crystal, space group, theory, remark, result, observed
perovskite BaZrS3, Pnma, PBEsol, -, unit-cell edge length a 7.074 Å; cell parameter along the c axis 6.927 Å, "a = 7.056, b = 9.962, c = 6.996 Å (distorted perovskite (GdFeO3 type), single crystal, 100 K, Pnma setting, single-crystal X-ray diffraction, on the paper's own axes)"
KBO2, R-3c, revTPSS, -, unit-cell edge length a 12.802 Å; cell parameter along the c axis 7.457 Å, "a = 12.77, c = 7.35 Å"
Ag2MoO4, Fd-3m, RPBE, -, E_form -1.11 eV per atom, formation enthalpy = -840.6 kJ/mol (298.15 K)
perovskite NdScO3, -, revPBE, -, single-crystal elastic constant C33 263 GPa; single-crystal elastic constant C44 79.5 GPa; single-crystal elastic constant C66 94.4 GPa, -
jeppeite (K2Ti6O13), C2/m, BLYP, -, average volume per atom 13.4 Å³ per atom, volume = 12.73 Å³/atom (diffraction)
Be4B, P4/nmm, vdW-DF-cx, -, average volume per atom 7.9 Å³ per atom, volume = 8.00 Å³/atom (diffraction)
monoclinic CuO, C2/c, HSE06+D3, without LO-TO splitting, highest optical phonon frequency at Γ 682 cm⁻¹, "highest zone-centre phonon = 633.5 cm⁻¹ (monoclinic tenorite, powder, in situ Raman)"
tetragonal CsPb2Br5, -, AM05, -, E_form -1.13 eV per atom, -
defect chalcopyrite HgGa2S4, I-4, OFR2, -, E_form -0.61 eV per atom, -
anti-NiAs-type CrH, -, r2SCANh, -, bulk modulus 101 GPa, "bulk modulus = 248 GPa (298 K, DAC XRD compression)"
CeNiC2, Amm2, r2SCAN0, -, average volume per atom 13.4 Å³ per atom, -
potassium red bronze (KMo3O9), -, BEEF-vdW, -, unit-cell edge length a 15.368 Å; b lattice parameter 7.687 Å; cell parameter along the c axis 6.521 Å; unit-cell angle β 93.15 °, -